PET-OMat-S (machine-learned potential) gives GeSb2Se2Te2 (R-3m) (-3% biaxial strain in the (0001) plane) a volume of 26.7 Å³/atom. PBE gives W₃Mn₃B (Fd3̄m, No. 227) a volume of 12.6 Å³/atom. MACE-MPA-0 (machine-learned potential) predicts that Sc₃YAl₂N₆ (Pmm2, No. 25) has a volume of 11.1 Å³/atom. PET-OMat-S (machine-learned potential) predicts that Cu₂NF (P4̄m2, No. 115) (at 15 GPa) has a volume of 10.5 Å³/atom. PBE predicts that ordered Hf₀.₅Zr₀.₅GeO₄ (I4̄, No. 82) (-2% biaxial strain in the (001) plane) has a volume of 10.4 Å³/atom. PET-OMat-S+D3(BJ) (machine-learned potential) gives ScInAlGaO₆ (R3, No. 146) (-0.75% biaxial strain in the (0001) plane) a volume of 10.6 Å³/atom. PBE gives Ta2NbAsO10 (Pm) (at 15 GPa) a volume of 12.6 Å³/atom. GFN1-xTB (tight binding) gives anatase TiO₂ a volume of 10.2 Å³/atom. Experiment gives it a volume of 11.35 Å³/atom (298 K, diffraction). GFN1-xTB (tight binding) gives ordered Sn₀.₀₆₂₅Si₀.₂₅Ge₀.₆₈₇₅ (Pm, No. 6) (-1% biaxial strain in the (010) plane) a volume of 23.8 Å³/atom. MACE-MPA-0 (machine-learned potential) predicts that PbSn₃O₈ (Cmmm, No. 65) has a volume of 13.1 Å³/atom. PBE gives RuCoSi₄ (R3̄m, No. 166) (at 10 GPa) a volume of 13.3 Å³/atom. PBEsol gives Ge₂Sb₂Se₂Te₃ (Cm, No. 8) (-0.75% biaxial strain in the (100) plane) a volume of 27.6 Å³/atom. PBE predicts that ordered SnPtS₃.₅Se₀.₅ (Cm, No. 8) (-1% uniaxial strain along [010]) has a volume of 23.2 Å³/atom. LDA predicts that rock-salt YBi (Fm3̄m, No. 225) has a volume of 29.4 Å³/atom. PET-OMAD-S (machine-learned potential) predicts that ZrSn₂PtS₈ (C2/m, No. 12) has a volume of 22.1 Å³/atom. rev-vdW-DF2 predicts that B₂NP (P6̄m2, No. 187) has a volume of 12.3 Å³/atom. MACE-MPA-0 (machine-learned potential) predicts that Pb₃SnRu₂O₉ (P4/mmm, No. 123) has a volume of 13.3 Å³/atom. PBE gives ZrVSiGe (Pmm2) a volume of 16.6 Å³/atom. LDA gives CdGeO₂Br₂ (Pmm2, No. 25) a volume of 18.1 Å³/atom. PBE gives CaPbTi₂O₆ (P4mm, No. 99) (+0.75% uniaxial strain along [110]) a volume of 13.4 Å³/atom. PBE gives Ga3AlSb3As (Amm2) (-1.2% biaxial strain in the (001) plane) a volume of 28.0 Å³/atom. r²SCAN predicts that In (Fm3̄m, No. 225) has a volume of 26.4 Å³/atom. In experiments on In (I4/mmm), the volume is 26.02 Å³/atom (diffraction). PET-OMat-S (machine-learned potential) predicts that Mg₃MnO₄ (Pm3̄m, No. 221) (-2% biaxial strain in the (001) plane) has a volume of 10.0 Å³/atom. SevenNet-l3i5 (machine-learned potential) predicts that Co3O4 (Fd-3m) (-2.25% biaxial strain in the (111) plane) (remark: not the ground state) has a volume of 9.5 Å³/atom. In experiments on unstrained Co3O4 (Fd-3m), the volume is 9.43 Å³/atom (296 K, diffraction). LDA predicts that Co₃RuSi₈ (Pmmm, No. 47) has a volume of 12.9 Å³/atom. PBE+D3(BJ) predicts that ordered MoS₁.₅Se₀.₅ (P3m1, No. 156) (+3.6% uniaxial strain along [11-20]) has a volume of 18.2 Å³/atom. PBE predicts that CdZnSeO (I2₁2₁2₁, No. 24) has a volume of 19.5 Å³/atom. MACE-MPA-0 (machine-learned potential) predicts that NbSi (Cmmm, No. 65) has a volume of 15.8 Å³/atom. PBE gives Ba₂Hf₂N₃H₃ (P4̄m2, No. 115) a volume of 15.2 Å³/atom. PET-OMAD-S (machine-learned potential) gives TiWO₅ (Amm2, No. 38) (+2.4% biaxial strain in the (001) plane) a volume of 13.3 Å³/atom. PET-OMat-S (machine-learned potential) gives TiMoN₂ (P6̄m2, No. 187) (at 4 GPa) a volume of 9.7 Å³/atom. PET-OMat-S+D3(BJ) (machine-learned potential) predicts that HfSn₃S₈ (R3̄m, No. 166) (-1.5% uniaxial strain along [1-100]) has a volume of 22.7 Å³/atom.